First-principles data

MoAs₂ in C2/m, no. 12, uniaxially strained by +4.5% along [001] by WC => DOS near EF (about ±0.2 eV) 0.315 states/eV per atom
AgZnGaS₃ in Cm, no. 8 by optB88-vdW (remark: without LO-TO splitting) => highest optical phonon frequency at Γ 365 1/cm
CoPt₄Ni in P4/mmm, no. 123 by PBEsol => B0 264 GPa
SrCaZnS₃ in C2/c, no. 15 by M08-HX => computed band gap 5.60 eV
Mg₃PCl₃ in Pm3̄m, no. 221 by PBEsol => average electron effective mass 0.35 mₑ
Zr₃Se₅Te in P3m1, no. 156 by rVV10 => ΔHf -1.23 eV per atom
1T-HfS₂, at a pressure of 1 GPa by r2SCAN+rVV10 => computed direct band gap 2.162 eV
InGaAlN₃ in P3m1, no. 156, ε_biax = -2% in the (112̄0) plane by r2SCAN (remark: without LO-TO splitting) => highest optical phonon frequency at Γ 795 1/cm
Hf₂N₂Te in Immm, no. 71 by PBEsol (remark: doubtful) => average electron effective mass 0.32 mₑ
rhombohedral ZnIn₂S₄ in R3m, no. 160 by r2SCAN+D4 => ΔHf -0.83 eV per atom
CuInI₄ in I4̄, no. 82 by PBEsol => θD^el 109.1 K
BeZn₃S₄ in P4̄3m, no. 215, uniaxially strained by +1.6% along [001] by PBEsol => strain energy 0.962 meV atom⁻¹, uniaxial stress σ (positive in tension) 1.168 GPa
body-centered cubic Rh by LDA => DOS near EF (about ±0.2 eV) 2.385 states/eV per atom, ⟨vF⟩ 2.924 10⁵ m/s, largest atomic spin magnetic moment 0.000 μB, total energy with respect to the face-centered cubic phase 405.0 meV atom⁻¹, spin polarisation of the electronic states near the Fermi level -19.29 %
Sc₂AsTe in P6₃/mmc, no. 194, ε_biax = -1% in the (0001) plane by PBEsol => softest optical mode frequency at q = 0 (negative if unstable) 83.17 1/cm
chalcopyrite CuBSe₂ in I4̄2d, no. 122, -4.5% strain along the [001] axis, no transverse cell relaxation by CAM-B3LYP => computed direct band gap 4.959 eV
GaAl₂BP₄ in P3m1, no. 156 by LDA => volume 17.9 A^3/atom
Sn₃PbS₈ in R3̄, no. 148 by HSE06 => computed band gap 0.77 eV
MgIn₂SnAs₄ in I4̄2m, no. 121, ε_biax = +1.5% in the (001) plane by LDA => softest optical mode frequency at q = 0 (negative if unstable) 55.96 1/cm
MnIr2 in Cmmm, +3.6% uniaxial strain along [010], other dimensions held by PBEsol => computed band gap 0.00 eV
21R-SiC by HISS => computed band gap 3.26 eV [experimental value: band gap 2.85 eV (21-layer polytype, optical)]
BaRhSiO6 in P312 by PBEsol (remark: doubtful) => isotropic shear modulus μ (Hill approximation) 36.89 GPa, polycrystalline Young's modulus (Hill) 99.38 GPa, elastic tensor component C11 212.5 GPa, elastic tensor component C12 120.7 GPa, elastic tensor component C13 60.86 GPa, elastic tensor component C33 126.9 GPa
AgAl₆ in C2/m, no. 12 by MACE-MPA-0 (machine-learned potential) => isotropic shear modulus μ (Hill approximation) 23.82 GPa, polycrystalline Young's modulus (Hill) 65.18 GPa, νH 0.368, longitudinal wave velocity of the polycrystalline aggregate 5.445 km/s, transverse elastic wave velocity in the polycrystal 2.486 km/s, θD^el 327.0 K
Rh₂B₃ in P6₃/mmc, no. 194 by r2SCAN => computed band gap 0.00 eV
Rb3AuBr2 in Immm, on the lattice of Rb3AuI2 by vdW-DF2 => computed band gap 2.91 eV
Li₃Tl₂Br₅ in C2/m, no. 12 by DD-r2SCANH+SOC => computed band gap 4.71 eV
SrMgPdZn in R3m, no. 160 by WC => DOS near EF (about ±0.2 eV) 0.503 states/eV per atom, ⟨vF⟩ 6.482 10⁵ m/s
HfRuIBr₅ in Cm, no. 8 by PET-MAD-S 1.6+D3(BJ) (machine-learned potential) => volume 29.6 A^3/atom
MoRh in P4/mmm by HSE12s => DOS near EF (about ±0.2 eV) 0.402 states/eV per atom, ⟨vF⟩ 8.997 10⁵ m/s
ZrTi₂AlB in P4/mmm, no. 123 by HSEsol (remark: without LO-TO splitting) => highest optical phonon frequency at Γ 716 1/cm
KAuCl₂ in R3̄m, no. 166 by HSE06+BSE => lowest direct exciton binding energy 2.573 eV, n(589 nm) with excitonic effects 1.740
SnGe₃Si₂N₈ in R3̄m, no. 166 by PET-OMat-S (machine-learned potential) => softest optical mode frequency at q = 0 (negative if unstable) 118.3 1/cm, directionally averaged lattice thermal conductivity κL at 300 K 21.26 W/(m K), basal-plane (⊥ c) lattice thermal conductivity at T = 300 K 19.65 W/(m K), lattice thermal conductivity κL along c at 300 K 24.49 W/(m K), mean phonon thermal conductivity κph at 300 K, excluding phonon-isotope scattering 22.39 W/(m K)
ScAgSe₂ in P2/m, no. 10 by PBEsol => volume 22.8 A^3/atom